First-principles data

ZnB4Ge (space group #47) by MACE-MPA-0 (machine-learned potential) -> cell volume per atom 9.9 A^3/atom
BiVLi2O6 (space group #146), ε_biax = +1% in the (0001) plane by PET-OMAD-S (machine-learned potential) -> cell volume per atom 11.1 A^3/atom
wurtzite AlN (space group P63mc), +0.8% uniaxial strain along [11-20] by PET-OMAD-S (machine-learned potential) -> cell volume per atom 10.5 A^3/atom; vs observed: unstrained AlN (P63mc): volume = 10.43 Å³/atom (diffraction)
ordered Ga0.5In1.5O3 (space group #6), ε_[100] = +1%, uniaxial by PBEsol -> cell volume per atom 12.5 A^3/atom
Ni4CoSi10 (space group #87), ε_biax = -1% in the (001) plane by r2SCAN -> cell volume per atom 12.7 A^3/atom
tin(IV) sulfide (SnS2) (space group #72) by optB88-vdW -> cell volume per atom 29.2 A^3/atom
ordered SnS0.25Se0.25Te0.5 (space group #6), ε_biax = +1.6% in the (001) plane by MACE-MPA-0 (machine-learned potential) (remark: doubtful: it relaxed to a cell whose proportions differ from the given one's by over 8%) -> cell volume per atom 31.4 A^3/atom
Mo4W2TaTi (space group #123), ε_biax = +2.25% in the (001) plane by PET-OMAD-S (machine-learned potential) -> cell volume per atom 16.0 A^3/atom
rocksalt lithium hydride, ε_[111] = +2%, uniaxial by LDA -> cell volume per atom 7.6 A^3/atom; vs observed: unstrained LiH (Fm-3m): volume = 8.45 Å³/atom (diffraction)
SnKO3 (space group #99) by PET-MAD-S 1.6 (machine-learned potential) -> cell volume per atom 16.4 A^3/atom
ordered Hf0.5Ti0.5VN2 (space group #10), ε_biax = +3% in the (001) plane by PBEsol -> cell volume per atom 9.8 A^3/atom
tungsten monophosphide (WP) (space group #194) by PW91 -> cell volume per atom 14.7 A^3/atom; vs observed: WP (Pnma): volume = 14.39 Å³/atom (diffraction)
hexagonal BaZrSe3 (space group P63/mmc), at 1 GPa by MACE-MPA-0 (machine-learned potential) -> cell volume per atom 28.7 A^3/atom
half-Heusler yttrium platinum bismuth by PBEsol -> cell volume per atom 24.4 A^3/atom
ordered PtS0.75Se0.75Te0.5 (space group #6), ε_[010] = -0.8%, uniaxial by PET-OMat-S (machine-learned potential) (remark: doubtful: it relaxed to a cell whose proportions differ from the given one's by over 8%) -> cell volume per atom 23.8 A^3/atom
fluorite-type nickel disilicide by LDA -> cell volume per atom 12.8 A^3/atom; vs observed: volume = 13.17 Å³/atom (diffraction)